DFT results

Task: estimate the r²SCAN result for the copper indium tin oxide CuIn2SnO6 [P-6m2] (+0.5% biaxial strain in the (0001) plane).
Answer: theoretical bandgap energy 0.00 eV

Q: What does AM05 give for the lead hafnium titanium oxide Pb3HfTi2O9 [P4/mmm]?
A: The theoretical bandgap energy is 1.59 eV.

Task: estimate the B3LYP result for phase III anhydrous sodium sulfate.
Answer: theoretical bandgap energy 6.99 eV

Q: What does GGA-PBE give for cubic perovskite yttrium orthoaluminate?
A: The theoretical bandgap energy is 2.85 eV.

Task: estimate the GGA-PBE result for Se2Te2VW [P3m1].
Answer: theoretical bandgap energy 0.00 eV

Task: estimate the HSE06@PBE result for a 2D slab of H2Mg2O3 (+1.5% biaxial strain in its plane).
Answer: theoretical bandgap energy 4.26 eV

Q: What does mBJ give for the lead tin titanium oxide Pb3SnTi2O9 [Cmmm]?
A: The theoretical bandgap energy is 2.87 eV.

Task: estimate the HSE result for the bismuth aluminum oxide BiAlO3 [P4mm] (at 2 GPa).
Answer: theoretical bandgap energy 2.98 eV

Q: What does PBE0 give for BiNaO6TiZr [Cm]?
A: The theoretical bandgap energy is 5.12 eV.

Q: What does GW (G₀W₀@PBE) give for CdMgSSe [Pmm2]?
A: The theoretical bandgap energy is 2.79 eV.

Task: estimate the PBE+D3(BJ) result for the tungsten titanium molybdenum selenide W2TiMoSe8 [Pmm2] (+1% biaxial strain in the (010) plane).
Answer: theoretical bandgap energy 0.00 eV

Task: estimate the GFN1-xTB (tight binding) result for W3MoSe8 [Imm2] (+0.5% biaxial strain in the (001) plane).
Answer: theoretical bandgap energy 1.51 eV

Q: What does HSE06@PBE give for Ge2OF2 [C2/m]?
A: The theoretical bandgap energy is 4.08 eV.

Q: What does r2SCAN+rVV10 give for zirconium ditelluride [P-3m1] (+2% biaxial strain in the (0001) plane)?
A: The theoretical bandgap energy is 0.00 eV.

Q: What does HSE06@PBE give for BaLa2ZrO6 [P21/c]?
A: The theoretical bandgap energy is 3.96 eV.

Task: estimate the HSE06@PBE result for a 2D slab of SSeSn.
Answer: theoretical bandgap energy 1.63 eV

Task: estimate the revPBE+D3(BJ) result for SnSi2O6 [C2] (-1.2% biaxial strain in the (100) plane).
Answer: theoretical bandgap energy 3.41 eV

Q: What does LDA give for umangite (Cu3Se2)?
A: The theoretical bandgap energy is 0.00 eV.

Q: What does GGA-PBEsol give for alpha-caesium lead iodide?
A: The theoretical bandgap energy is 1.42 eV.

Q: What does HSE06@PBE give for the indium bismuth sulfide InBiS2 [P3m1]?
A: The theoretical bandgap energy is 1.58 eV.

Q: What does vdW-DF-C09 give for CaSn2ZnO4 [I4mm] (-1% biaxial strain in the (001) plane)?
A: The theoretical bandgap energy is 1.53 eV.

Task: estimate the r²SCAN result for the indium aluminum nitride InAl3N4 [Cm].
Answer: theoretical bandgap energy 2.76 eV

Q: What does HSE03 give for barium zirconium sulfide [P63/mmc]?
A: The theoretical bandgap energy is 0.26 eV.
In experiments on BaZrS3 (distorted perovskite, Pnma), the band gap is 1.7 eV (powder, photoluminescence and diffuse reflectance).

Q: What does HSE06@PBE give for Ge3I8Sn [P3m1]?
A: The theoretical bandgap energy is 2.21 eV.

Task: estimate the HSE03 result for BST50 [R3m].
Answer: theoretical bandgap energy 3.30 eV
When Ba0.5Sr0.5TiO3 (alloy, Pm-3m) is measured, the optical gap is 3.05 eV (film, spin-coated at 5500 rpm on Si(100), annealed 850 C, reflectance Tauc plot).

Task: estimate the GW (G₀W₀@PBE) result for AlAsIn2P2 [P3m1].
Answer: theoretical bandgap energy 0.89 eV

Task: estimate the HSE result for Al3As2P [I-4m2].
Answer: theoretical bandgap energy 2.16 eV

Q: What does HSE06@PBE give for InGa2AlO6 [R3] (R3 order with 54% unlike pairs)?
A: The theoretical bandgap energy is 3.99 eV.

Task: estimate the rVV10 result for ReSTe [R3m].
Answer: theoretical bandgap energy 0.00 eV

Task: estimate the WC result for AgO6Si2Y [P4/mmm] (at 4 GPa).
Answer: theoretical bandgap energy 2.70 eV

Task: estimate the LDA result for rutile germanium oxide [P42/mnm].
Answer: theoretical bandgap energy 1.51 eV
In the lab, GeO2 (P42/mnm) shows a band gap of 4.68 eV (rutile, 10 K, optical absorption).

Task: estimate the HSE result for NaInBr4 [P3m1] (-1.5% uniaxial strain along [11-20]).
Answer: theoretical bandgap energy 0.45 eV